Calculated properties

## HfGeSe [P4/nmm, no. 129]
rev-vdW-DF2 results
average volume per atom: 19.1 Å³/atom
measured: volume = 18.61 Å³/atom (diffraction)